TiIrGe in F-43m was studied in PET-OMAD-S (machine-learned potential), where its Poisson's ratio (Hill average) equals 0.427, its longitudinal speed of sound in a polycrystal equals 4.414 km/s, its transverse speed of sound in a polycrystal equals 1.577 km/s and its elastic Debye temperature equals 207.2 K. When TiIrGe (Pnma) is measured, the Debye temperature is 399 K (polycrystal, calorimetric, T^3 term of low-temperature specific heat).

TiRhP in F-43m was studied in DFT (LDA), where its Poisson's ratio (Hill average) equals 0.352, its longitudinal speed of sound in a polycrystal equals 6.562 km/s, its transverse speed of sound in a polycrystal equals 3.132 km/s and its elastic Debye temperature equals 424.1 K.

rock-salt LiBr in Fm-3m was studied in DFT (LDA), where its Poisson's ratio (Hill average) equals 0.231, its longitudinal speed of sound in a polycrystal equals 4.038 km/s, its transverse speed of sound in a polycrystal equals 2.390 km/s and its elastic Debye temperature equals 296.9 K. In the lab, it shows a Poisson's ratio of 0.256 (298 K, isotropic value quoted from compiled elastic data), a longitudinal speed of sound of 3.622 km/s (NaCl structure, polycrystal, derived from elastic constants and density, VRH average), a transverse speed of sound of 2.083 km/s (rock salt, 295 K, Hill average of single-crystal elastic constants, ultrasonic pulse) and a Debye temperature of 340 K.

Within MACE-MPA-0+D3(BJ) (machine-learned potential), CdSc2O4 in Fd-3m is found to have a Poisson's ratio (Hill average) of 0.342, a longitudinal speed of sound in a polycrystal of 6.607 km/s, a transverse speed of sound in a polycrystal of 3.239 km/s and an elastic Debye temperature of 460.3 K.